{"formula": "CuWO4", "sg": "P21/c", "lab value": "CuWO4 (P-1): ordered moment = 0.67 μB (for Cu)", "xc": "GGA-PBEsol", "remark": "not the ground state", "density of states within about 0.4 eV of the Fermi level [states/eV per atom]": 0.279, "spin polarisation near the Fermi level [%]": -27.04, "largest spin moment on one atom [μB]": 0.543}
{"formula": "La3Pd2NiSn3", "sg": "P-62m", "xc": "GGA-PBEsol", "remark": "without LO-TO splitting", "top optical phonon [cm⁻¹]": 187}
{"formula": "Pd5SnTe2", "sg": "I4/mmm", "case": "sheet, 2 layers", "xc": "r2SCAN+D3(BJ)", "mean distance to the nearest neighbour [Å]": 2.683, "height between the outermost atoms [Å]": 17.13, "mean spacing of the layers [Å]": 9.748}
{"formula": "LaRuNiAs2(1 0 0) surface", "sg": "P4/nmm", "case": "d_slab = 6.4 Å", "xc": "r²SCAN", "work function [eV]": 3.93}
{"formula": "La2MnAuN", "sg": "P4/mmm", "xc": "r2SCAN+rVV10", "density of states within about 0.4 eV of the Fermi level [states/eV per atom]": 0.648, "spin polarisation near the Fermi level [%]": -8.80, "largest spin moment on one atom [μB]": 3.408}
{"formula": "PtGaAl4", "sg": "I41/amd", "case": "(110) surface, 8.4 Å film", "xc": "r²SCAN", "mean distance to the nearest neighbour [Å]": 2.517, "distance between the film's outermost nuclei [Å]": 6.664, "shortest distance between two atoms [Å]": 2.461}
{"formula": "Cu2MgSnSTe3", "sg": "Cm", "xc": "HSE", "calculated band gap [eV]": 1.06}
{"formula": "LuCo2Ge2", "sg": "I4/mmm", "case": "substitutional Ga on the Ge site (Ga_Ge), substitution level 1/10", "xc": "r2SCAN+SOC", "density of states within about 0.4 eV of the Fermi level [states/eV per atom]": 0.519}
{"formula": "RbKNaSb(1 1 0) surface", "sg": "F-43m", "case": "d_slab = 5.8 Å", "xc": "HISS", "calculated smallest direct gap [eV]": 0.610}
{"formula": "IrGaO4", "sg": "I41md", "case": "neutral interstitial O (O_i), 24-atom cell, chemical potentials of the pure elements", "xc": "HSE", "remark": "doubtful: it includes the strain energy of another functional's geometry", "defect formation energy [eV]": 3.63}
{"formula": "NiI3", "sg": "P321", "xc": "r²SCAN", "density of states within about 0.4 eV of the Fermi level [states/eV per atom]": 0.781, "spin polarisation near the Fermi level [%]": 13.15, "largest spin moment on one atom [μB]": 1.209}
{"formula": "SrPtCuAl5", "sg": "Imm2", "xc": "r²SCAN", "energy of formation [eV per atom]": -0.61}
{"formula": "Ta3WMo2", "sg": "P4/mmm", "xc": "GGA-PBEsol", "density of states within about 0.2 eV of the Fermi level [states/eV per atom]": 0.679}
{"formula": "V2WFe(1 1 0) surface", "sg": "Fm-3m", "case": "d_slab = 10.4 Å", "xc": "r²SCAN", "remark": "doubtful", "mean distance to the nearest neighbour [Å]": 2.551, "distance between the film's outermost nuclei [Å]": 8.535, "shortest distance between two atoms [Å]": 2.526}
{"formula": "Cr2GaC MAX phase", "sg": "P63/mmc", "case": "Pb substituting for Ga, 12.5% Pb", "xc": "HSE", "remark": "doubtful: the cell isn't fully relaxed", "density of states within about 0.4 eV of the Fermi level [states/eV per atom]": 0.317, "spin polarisation near the Fermi level [%]": 2.19, "net spin moment of the cell [μB]": 42.7, "largest spin moment on one atom [μB]": 2.828}
{"formula": "tetragonal Zr2Cu(1 1 0) surface", "case": "d_slab = 9.0 Å", "xc": "GGA-PBEsol", "work function [eV]": 3.91}
{"formula": "Pt5Zn", "sg": "P4/mmm", "case": "substitutional Ga on the Pt site (Ga_Pt) (site 2 of 3), substitution level 1/20", "xc": "HISS", "density of states within about 0.4 eV of the Fermi level [states/eV per atom]": 0.617}
{"formula": "MnFe6Al5", "case": "film with its surfaces parallel to the (010) planes, film thickness ~12 Å, {110}-oriented with respect to the parent cubic axes, Ga in place of the outermost Al", "xc": "PBEsol+DMFT", "largest lasting moment of a d shell in the paramagnet [μB]": 2.322, "largest instantaneous moment of a d shell [μB]": 2.814}
{"formula": "Rh2NiAl", "sg": "P4/mmm", "case": "neutral Ni antisite on the Al site (Ni_Al), 32-atom cell, chemical potentials of the pure elements", "xc": "r²SCAN", "defect formation energy [eV]": 2.51}
{"formula": "Ti6Co7", "sg": "R-3m", "case": "(10-11) surface, 12.1 Å film", "xc": "GGA-PBEsol", "calculated band gap [eV]": 0.00}
{"formula": "In4AlP4Sb(1 0 0) surface", "sg": "I-4m2", "case": "d_slab = 8.4 Å", "xc": "HSEsol+SOC", "remark": "doubtful: this k-mesh is coarse for a metal", "electron affinity [eV]": 3.88}
{"formula": "BaLa2Co(11-20) surface", "sg": "R-3m", "case": "d_slab = 4.0 Å", "xc": "r²SCAN", "work function [eV]": 2.21}
{"formula": "BaCa(1 1 0) surface", "sg": "P4/nmm", "case": "d_slab = 9.9 Å", "xc": "HSE", "calculated band gap [eV]": 0.00}
{"formula": "A15 V3Pd", "xc": "HISS", "density of states within about 0.4 eV of the Fermi level [states/eV per atom]": 0.700}